crystal	symmetry	system	theory	result	lab value
Au2HfAl	Fm-3m	-	DFT (r2SCAN)	surface energy of the lowest termination of the easiest face 1.02 J/m²; work function of the lowest termination of the easiest face 4.44 eV; share of Al in the easiest face as seen from above 34 %	-
Au4Ti3C2	P-3m1	-	DFT (r2SCAN)	bulk modulus 167 GPa	-
MnCoSi2	P21	(10-1) surface	DFT (r2SCAN)	work function 4.8 eV	-
Ga2S3	R-3m	-	hybrid DFT (HSE06)	calculated least direct gap 1.36 eV	Ga2S3 (Cc): band gap = 3.2 eV
low-temperature phase manganese bismuthide	-	(11-22)-oriented surface	r²SCAN+rVV10	work function 4.2 eV	-
ordered Ge0.125Si0.875C	P3m1	-	r²SCAN+rVV10	calculated band gap 2.6 eV	-
W2Nb2Sc3CsO16	P2/c	-	hybrid DFT (HSE06)	energy of formation -2.9 eV/atom	-
ZrHfSiN4	Imma	(1 0 1)-oriented surface	DFT (r2SCAN)	surface energy 1.4 J/m2	-
Mn4CrSi2	P4/nmm	-	DFT (r2SCAN)	largest atomic moment 3.23 μB; magnetisation 0.00 T; size of the spin polarisation at Fermi level 0.00 %; lead of parallel spins over the best other order -181 meV per magnetic atom	-
PtLa2Sb2	I-42d	(1 0 1)-oriented surface	r²SCAN+rVV10	surface energy 1.0 J/m2	-
magnesium aluminium oxide (MgAl2O4)	Imma	-	DFT (r2SCAN)	volume 9 Å³/atom	MgAl2O4 (Fd-3m): volume = 9.42 Å³/atom (diffraction)
Ta3LaO9	Pmma	-	hybrid DFT (HSE06)	calculated band gap with spin-orbit coupling 3.80 eV	Ta3LaO9 (perovskite): band gap = 3.87 eV
Hf3TiO18As4	Cm	-	DFT (r2SCAN)	volume 14 Å³/atom	-
Pb2IrSr	Cmcm	(0 1 0)-oriented surface, slab: large	RPBE	adsorption energy of CH3 by RPBE 0.85 eV	-
CdBe4Te5	C2	-	DD-RSH-CAM with spin-orbit coupling	calculated band gap 2.6 eV	-
In4Bi2S9	P21/m	neutral Vac(S) defect	HSE06+D3	change of the net moment by a vacancy 0.00 μB	-